Q: What does MACE-MPA-0 (machine-learned potential) give for fergusonite LaNbO4 (C2/c, monoclinic) (-1% (010) biaxial strain)?
A: The V/N is 14.3 Å³ per atom.
As measured, unstrained LaNbO4 (C2/c) has a volume of 13.95 Å³/atom (diffraction).

Task: estimate the PW91 result for ordered Hg0.5Zn0.5Se0.5Te0.5 (R3m, rhombohedral) (uniaxially strained by -2% along [0001]).
Answer: energy relative to the unstrained structure 2.353 meV atom⁻¹ and stress along the uniaxial loading direction (positive for tension) -1.365 GPa

Q: What does DFT-PBE give for Y2BiAlO6 (Fm-3m) (remark: doubtful)?
A: The harmonic average of the effective mass of holes over crystal directions is 1.432 m0.

Task: estimate the SevenNet-l3i5 (machine-learned potential) result for PbZnTe2 (R-3m, rhombohedral) (remark: without LO-TO splitting).
Answer: highest phonon wavenumber at q = 0 (without LO–TO splitting) 111 1/cm

Task: estimate the r2SCAN+rVV10 result for ordered In0.25Ga0.75Se0.75S0.25 (P3m1, trigonal) (uniaxially strained by +1.5% along [0001]).
Answer: computed minimum direct band gap 1.430 eV

Q: What does DFT-PBE give for Sr2CdP2 (Ibam, orthorhombic) (in the unit cell of Sr2ZnP2)?
A: The me* is 0.53 m0.

Q: What does DFT-PBE give for YInN2 (Imm2, orthorhombic)?
A: The density is 6.871 g cm⁻³, the average nearest-neighbour interatomic distance is 2.355 Å, the a-axis length is 4.848 Å, the cell parameter along the b axis is 4.850 Å and the unit cell dimension c is 19.05 Å.

Q: What does GW (G0W0 from PBE) give for LaB3O6 (C2, monoclinic) (remark: doubtful)?
A: The computed band gap Eg is 9.98 eV.